Computed values

ErAlN2 (space group R-3m) / r2SCAN / bulk elastic modulus 213 GPa
Cs2S5Si2 (space group P-43m) / PBE / D_calc 2.48 g cm⁻³ / atomisation energy per atom 3.90 eV atom⁻¹
Mg3Ni4O8 (space group R-3m) / HSE06 / Eg (HSE06) 2.54 eV
CuLiNb2Se4 (space group Pnnm) / r2SCAN+rVV10 / calculated lowest direct bandgap 0.99 eV
Sm3(BO3)S3 (space group P-1) / HSE06 (remark: 4f levels left out) / calculated bandgap 2.4 eV
L12 Rh3Ta / r2SCAN / ΔEf -0.6 eV atom⁻¹
F6GdSc (space group Imma) / PBE / net magnetization 0.0 μB/atom
ankerite (C2CaFeO6) / r2SCAN / ΔEf -1.9 eV atom⁻¹
MnO3V-I / r2SCAN+rVV10 / D_calc 4.98 g cm⁻³ / formation energy with respect to competing phases -4 meV atom⁻¹ / atomisation energy per atom 5.84 eV atom⁻¹
CsCuTe (space group Pnma) / r2SCAN / net magnetization 0.0 μB/atom
SeOCl2 (space group P-1) / r2SCAN+D4 / volume per atom 25 Å³/atom
Na3NiFe5F18 (space group P321) / r2SCAN+U (remark: the magnetic order is undecided) / net magnetization 0.2 μB/atom
RbNa2ScF6 (space group R3) / HSE06 / calculated lowest direct bandgap 9.02 eV
B2Hf2Mn (space group P4/mbm) / r2SCAN / D_calc 11.71 g cm⁻³ / formation energy with respect to competing phases 63 meV atom⁻¹ / atomisation energy per atom 6.30 eV atom⁻¹ / total DOS at the Fermi energy 0.28 per eV per atom
tetragonal InLiO2, start: r²SCAN / G0W0 from r2SCAN / minimum direct band gap Eg (G0W0 on r2SCAN) 4.58 eV / direct QP gap minus fundamental QP gap (G_0W_0 from r2SCAN) 0.66 eV
LiAlSi4O10 (space group P2) / r2SCAN / D_calc 2.38 g cm⁻³ / formation energy with respect to competing phases 8 meV atom⁻¹ / atomisation energy per atom 6.29 eV atom⁻¹; vs experimental value: LiAlSi4O10 (petalite, P2/c): density 2.4 g/cm³ (specific gravity)
EuNi2Ru2B4 (space group P-4) / PBE / bulk elastic modulus 197 GPa
Eu3TlO (space group Pm-3m) / r2SCAN / calculated bandgap 0.0 eV
orthorhombic N5Ta3 / PBE / net magnetization 0.0 μB/atom
AgLiSe (space group P-43m), ion: Ag, by: vacancy, directions: 1 / a learned potential (on structures that it relaxed and DFT didn't) / activation energy for Ag vacancy hopping (machine-learned force field) 0.07 eV
Na2Nb4O11 (space group Cm) / r2SCAN / net magnetization 0.0 μB/atom
Li2O5 (space group Cm) / r2SCAN (remark: the magnetic order is undecided) / net magnetization 0.3 μB/atom
TiCl3 (space group C2/m) / PBE / volume per atom 28 Å³/atom; vs experimental value: volume 23.39 Å³/atom (diffraction)
AlB2-type B2U, no spin / r2SCAN / ΔEf -0.6 eV atom⁻¹; vs experimental value: B2U (P6/mmm): formation enthalpy -161.6 kJ/mol (298 K)
BaGa2GeS6 (space group P1) / HSEsol / volume per atom 23 Å³/atom
K2O10PV3 (space group Pna2_1) / r2SCAN+U / ΔEf -2.5 eV atom⁻¹
BeHLaPt (space group P4/nmm) / r2SCAN / ΔEf -0.8 eV atom⁻¹
Rb2CuCl4 (space group Cmce) / r2SCAN+rVV10 / D_calc 3.24 g cm⁻³ / formation energy with respect to competing phases -6 meV atom⁻¹ / atomisation energy per atom 3.27 eV atom⁻¹
BrCu-IV, scheme: MBD-FI, parts: layers / PBE+MBD-FI / V_atom (PBE+MBD-FI) 21.69 Å³/atom / E_exf (PBE+MBD-FI) 13.8 meV Å⁻²; vs experimental value: BrCu (F-43m): volume 23.09 Å³/atom (diffraction)
PbNi2TeO6 (space group Cmcm) / r2SCAN+rVV10 / calculated bandgap 2.6 eV
HNaO (space group Ama2) / r2SCAN+D3 / net magnetization 0.0 μB/atom
O7STi2 (space group Pna2_1) / HSE06 / calculated lowest direct bandgap 5.23 eV / D_calc 2.47 g cm⁻³ / formation energy with respect to competing phases 28 meV atom⁻¹